formula & space group & system & theory & volume [Å³/atom] & experimental value \\
\hline
cubic perovskite cesium calcium bromide & Pm$\bar{3}$m, cubic & - & DFT-PBE & 38.6 & - \\
NaAg$_2$ & Fd$\bar{3}$m, cubic & - & DFT (LDA) & 19.2 & volume = 20.72 Å³/atom (diffraction) \\
rock-salt magnesium selenide & - & - & DFT-PBEsol & 20.2 & - \\
AlSb (aluminum antimonide) & F$\bar{4}$3m, cubic & -1.5% axial strain in the [110] direction & DFT-PBEsol & 28.9 & unstrained AlSb (F-43m): volume = 28.86 Å³/atom (diffraction) \\
ZnSiN$_2$ (zinc silicon nitride) & R3m, rhombohedral & (11$\bar{2}$0) plane strained biaxially by +4.5% & DFT-PBE & 11.6 & - \\
w-indium nitride & - & - & DFT-PBEsol & 15.5 & volume = 15.39 Å³/atom (diffraction) \\
Ba$_2$SO & P4/mmm, tetragonal & - & DFT-PBEsol & 27.0 & - \\
PtCu3 & Pm-3m & +0.75% biaxial strain in the (111) plane & SevenNet-l3i5 (machine-learned potential) & 13.0 & - \\
rock-salt tin telluride & Fm$\bar{3}$m, cubic & - & DFT-PBE & 32.7 & volume = 31.45 Å³/atom (diffraction) \\
rock-salt titanium carbide & - & - & GFN1-xTB (tight binding) & 9.8 & volume = 10.13 Å³/atom (diffraction) \\
C15 Au$_2$Pb & - & - & DFT-PBEsol & 21.0 & volume = 20.75 Å³/atom (diffraction) \\
L11 PtCu & - & - & DFT-PBE & 13.9 & - \\
TaTiRu$_2$ & P4/mmm, tetragonal & - & DFT-PBEsol & 14.8 & - \\
In$_4$PN$_3$ & P$\bar{4}$3m, cubic & - & DFT-PBE & 18.3 & - \\
anatase TiO2 & I41/amd & +2% biaxial strain in the (001) plane & PET-OMat-S (machine-learned potential) & 11.9 & unstrained TiO2 (I41/amd): volume = 11.35 Å³/atom (298 K, diffraction) \\
Al2AsP & P-4m2 & 2 + 2 superlattice & PW91 & 22.1 & - \\
pyrite-type RuS2 & Pa-3 & - & DFT-PBE & 15.0 & volume = 14.72 Å³/atom (diffraction) \\
gamma-TiAl & P4/mmm & at 5 GPa & DFT-PBEsol & 15.2 & - \\
MgZnSe$_2$ & P3m1, trigonal & (0001) plane strained biaxially by -1.5% & DFT (LDA) & 23.1 & - \\
wurtzite BeO & P63mc & at 10 GPa & DFT (LDA) & 6.4 & BeO (P63mc) at ambient pressure: volume = 6.90 Å³/atom (diffraction) \\
ScInN2 & R3m & - & PET-OMat-S (machine-learned potential) & 15.4 & - \\
rock-salt HfC & Fm-3m & - & PBE+SOC & 12.5 & - \\
Ti2RuAl & P4/mmm & - & DFT-PBEsol & 14.9 & - \\
La$_2$S$_3$ (lanthanum sulfide) & P$\bar{3}$m1, trigonal & - & DFT (LDA) & 24.9 & La2S3 (Pnma): volume = 25.78 Å³/atom (diffraction) \\